{"formula": "MgCdPb2P4 (magnesium cadmium lead phosphide)", "sg": "I-4", "xc": "PET-MAD-S 1.6 (machine-learned potential)", "remark": "without LO-TO splitting", "highest zone-center phonon frequency [cm-1]": 347}
{"formula": "CsPbBiBr6", "sg": "P312", "xc": "DFT-r2SCAN", "remark": "without LO-TO splitting", "highest zone-center phonon frequency [cm-1]": 150}
{"formula": "Sr2AsI", "sg": "R-3m", "case": "+3% axial strain along [1-100] at fixed cross-section", "xc": "DFT-PBEsol", "remark": "without LO-TO splitting", "highest zone-center phonon frequency [cm-1]": 149}
{"formula": "Co4ZrTaSi4", "sg": "Cmmm", "case": "+1.6% biaxial strain in the (001) plane", "xc": "DFT-PBEsol", "remark": "without LO-TO splitting", "highest zone-center phonon frequency [cm-1]": 522}
{"formula": "Nb2AgC (niobium silver carbide)", "sg": "P63/mmc", "xc": "DFT-HSE06", "remark": "without LO-TO splitting", "highest zone-center phonon frequency [cm-1]": 673}
{"formula": "LuCuO2 (lutetium copper oxide)", "sg": "R-3m", "case": "+2% equibiaxial strain in (10-10), other strain components zero", "xc": "DFT-PBEsol", "remark": "without LO-TO splitting", "highest zone-center phonon frequency [cm-1]": 641}
{"formula": "In3GaP3Bi", "sg": "Cm", "xc": "DFT-r2SCAN", "remark": "without LO-TO splitting", "highest zone-center phonon frequency [cm-1]": 336}
{"formula": "LuMo2Si2 (lutetium molybdenum silicide)", "sg": "I4/mmm", "xc": "PET-OMat-S (machine-learned potential)", "remark": "without LO-TO splitting", "highest zone-center phonon frequency [cm-1]": 468}
{"formula": "ZnCdSn2P3Sb", "sg": "P1", "xc": "PET-OMAD-S (machine-learned potential)", "remark": "without LO-TO splitting", "highest zone-center phonon frequency [cm-1]": 326}
{"formula": "LaLuScCu3", "sg": "I4/mmm", "xc": "DFT-r2SCAN", "remark": "without LO-TO splitting", "highest zone-center phonon frequency [cm-1]": 200}
{"formula": "Ge5SSe2Te2", "sg": "R3m", "case": "+2% biaxial strain in the (0001) plane", "xc": "DFT-PBEsol", "remark": "without LO-TO splitting", "highest zone-center phonon frequency [cm-1]": 218}
{"formula": "Pb2ZnSnTe4 (lead zinc tin telluride)", "sg": "R-3m", "case": "constrained to the Pb2CdSnTe4 lattice", "xc": "DFT-r2SCAN", "remark": "without LO-TO splitting", "highest zone-center phonon frequency [cm-1]": 126}
{"formula": "In2Ga2AsSb3", "sg": "Pmm2", "case": "+2% biaxial strain in the (100) plane, other dimensions held", "xc": "SevenNet-0 (machine-learned potential)", "remark": "without LO-TO splitting", "highest zone-center phonon frequency [cm-1]": 190}
{"formula": "LaAlF6 (lanthanum aluminum fluoride)", "sg": "Fm-3m", "xc": "DFT-PBEsol", "remark": "without LO-TO splitting", "highest zone-center phonon frequency [cm-1]": 624}
{"formula": "GeSi4", "sg": "I-4m2", "case": "at 1 GPa", "xc": "DFT-r2SCAN", "remark": "without LO-TO splitting", "highest zone-center phonon frequency [cm-1]": 508}
{"formula": "HfNbS2Te2", "sg": "P3m1", "xc": "r²SCAN+rVV10", "remark": "without LO-TO splitting", "highest zone-center phonon frequency [cm-1]": 321}
{"formula": "Hf5Si", "sg": "R32", "case": "on the lattice of Ti5Si", "xc": "DFT-PBEsol", "remark": "without LO-TO splitting", "highest zone-center phonon frequency [cm-1]": 436}
{"formula": "Sr3VO4 (strontium vanadium oxide)", "sg": "P2/c", "xc": "DFT-PBEsol", "remark": "without LO-TO splitting", "highest zone-center phonon frequency [cm-1]": 475}
{"formula": "hexagonal Gd2O3", "sg": "P-3m1", "case": "under biaxial strain of -1.2% in the (10-10) plane", "xc": "DFT-PBEsol", "remark": "without LO-TO splitting", "highest zone-center phonon frequency [cm-1]": 477, "experiment": "unstrained Gd2O3 (Ia-3): highest zone-centre phonon 569 cm⁻¹ (powder, Raman)"}
{"formula": "Sc3CPb", "sg": "Pm-3m", "xc": "PET-OMAD-S (machine-learned potential)", "remark": "without LO-TO splitting", "highest zone-center phonon frequency [cm-1]": 490}
{"formula": "BiNbO4", "sg": "Cmc21", "case": "+2% biaxial strain in the (001) plane, other dimensions held", "xc": "DFT-r2SCAN", "remark": "without LO-TO splitting", "highest zone-center phonon frequency [cm-1]": 874, "experiment": "unstrained BiNbO4 (Pnna): highest zone-centre phonon 894 cm⁻¹ (powder, Raman scattering at room temperature)"}
{"formula": "Ca-Ni compound CaNi", "sg": "P63/mmc", "xc": "HSE03", "remark": "without LO-TO splitting", "highest zone-center phonon frequency [cm-1]": 262}
{"formula": "Ga2AlBP4", "sg": "P3m1", "case": "under biaxial strain of -1.5% in the (10-10) plane", "xc": "DFT-HSE06", "remark": "without LO-TO splitting", "highest zone-center phonon frequency [cm-1]": 730}
{"formula": "Ba-Pd-Ga compound Ba2PdGa", "sg": "R3m", "xc": "DFT-HSE06", "remark": "without LO-TO splitting", "highest zone-center phonon frequency [cm-1]": 154}